monoclinic ZrS$_3$ (zirconium trisulfide) (space group P2$_1$/m, monoclinic) | rVV10 | unit-cell parameter a: 5.194 Å | unit cell dimension b: 3.674 Å | lattice constant c: 9.048 Å [experimental value: a = 5.124, b = 3.624, c = 8.98 Å (diffraction, on the paper's own axes)]
skutterudite LaOs$_4$As$_{12}$, neutral osmium vacancy, 34-atom cell | r²SCAN | density of states within about 0.4 eV of the Fermi energy: 0.181 states/eV per atom
monoclinic MgAu$_3$Cu (space group C2/c, monoclinic), lithium on the magnesium site, 1 in 6 | HSE | density of states within about 0.4 eV of the Fermi energy: 0.249 states/eV per atom
rock-salt thorium mononitride (001) surface, 10.2 Å film | GGA-PBEsol | surface energy: 1.32 J m-2
AgAlSe2 (space group R-3m), (10-10) surface, 6.4 Å film | HSE12 | EA: 4.37 eV
hexagonal Co$_2$PdNi (11-20) surface (space group P-6m2, hexagonal), 6.4 Å film | GGA-PBEsol | electron work function: 4.65 eV
MnHfAs2O8 (space group I-4m2), S substituting for O (2-fold site), 1 in 24 | HSE (remark: not the ground state) | lattice constant c: 6.150 Å | ⟨d$_{NN}$⟩ at the dopant site: 2.050 Å | relative variation of the volume per atom: 4.420 %
Y5Ir2In4 (space group Pbam), neutral In vacancy (13-fold site), 44-atom cell, from the pure elements | r²SCAN | formation energy: 2.29 eV